DFT results

In4SbN3 (space group P-43m) was studied in PET-OMAD-S (machine-learned potential), where its enthalpy of formation equals 0.27 eV atom⁻¹.
orthorhombic Ti₃VCN (space group Imm2) was studied in SOGGA (remark: doubtful: it includes the strain energy of another functional's geometry), where its enthalpy of formation equals -0.98 eV atom⁻¹.
rhombohedral MnMo₄ (space group R3̄m) was studied in PET-OMat-S (machine-learned potential) (remark: not the ground state), where its incompressibility equals 220 GPa.
Within DFT (PBEsol), rutile VO₂ (space group P4₂/mnm) (-1% uniaxial strain along [110]) (remark: without LO-TO splitting) is found to have a highest Γ-point phonon frequency of 710 cm^-1. Measurements on unstrained VO2 (low-temperature phase, P21/c) find a highest zone-centre phonon of 710 cm⁻¹ (infrared-active, E perpendicular to a_m, infrared spectroscopy).
Within OFR2, TaAl (space group P4/nmm) (on the lattice of WAl) is found to have an electronic density of states near the Fermi level (within about 0.2 eV) of 0.731 states/eV per atom and a ⟨vF⟩ of 4.584 10⁵ m/s.
orthorhombic Cu₂SiS₃ (space group Cmc2₁) was studied in DFT (r2SCAN), where its theoretical min. direct gap equals 1.766 eV. As measured, Cu2SiS3 (Cc) has a band gap of 2.56 eV (powder).
Within PET-OMat-S (machine-learned potential), tetragonal Mg₂SnSe₄ (space group I4̄2m) is found to have a lowest zone-center optical phonon frequency (negative if imaginary) of 63.85 cm^-1.
trigonal RbYSnBr₆ (space group P312) was studied in DFT (LDA) (remark: doubtful: it includes the strain energy of another functional's geometry), where its enthalpy of formation equals -1.76 eV atom⁻¹.
Within DFT (r2SCAN), Cs2PtF4Cl2 (space group I4/mmm) (+1% uniaxial strain along [001]) is found to have an average lateral strain of -0.120 %.
Within DFT (PBEsol), Zr2AlC MAX phase (space group P63/mmc) is found to have a mean atomic volume of 17.0 Å³ per atom.
Within DFT (r2SCAN), orthorhombic TiHfGaAl (space group Pmmm) (on the lattice of TiNbGaAl) (remark: without LO-TO splitting) is found to have a highest Γ-point phonon frequency of 343 cm^-1.
cubic Mn₂RuSi (space group F4̄3m) was studied in hybrid DFT (HSE06), where its theoretical bandgap energy equals 0.00 eV.
cubic LiBa₄B₃N₆ (space group Im3̄m) was studied in hybrid DFT (HSE06), where its mean atomic volume equals 17.2 Å³ per atom.
Within v2-sregTM, trigonal HfTi₄S₄Se₆ (space group P3m1) (-3.6% uniaxial strain along [1-100], other dimensions held) is found to have an electronic density of states near the Fermi level (within about 0.4 eV) of 0.297 states/eV per atom.
monoclinic PbGeSTe (space group Cm) was studied in DFT (r2SCAN) (remark: without LO-TO splitting), where its highest Γ-point phonon frequency equals 266 cm^-1.
Within DFT (LDA), trigonal Ga₆Se₅S (space group P3m1) (remark: without LO-TO splitting) is found to have a highest Γ-point phonon frequency of 337 cm^-1.